{"compound": "Bi4As2Se3", "space_group": "P-3m1, no. 164", "system": "start: HSE06", "method": "G₀W₀@HSE06", "minimum direct energy gap Eg from HSE06-based G₀W₀ [eV]": 0.47, "G0W0 offset of the lowest direct gap above the band gap (HSE06 starting point) [eV]": 0.00}
{"compound": "Ag2PbO2", "space_group": "C2/c", "method": "r²SCAN+rVV10", "average volume per atom [Å³ per atom]": 17.1, "experiment": "volume 17.34 Å³/atom (diffraction)"}
{"compound": "Mg2Pd3Au", "space_group": "Cmmm", "method": "r²SCAN+rVV10", "bulk modulus K [GPa]": 134}
{"compound": "Ti2Pd9Sb", "space_group": "P4/mmm, no. 123", "method": "r²SCAN", "E_form [eV/atom]": -0.56}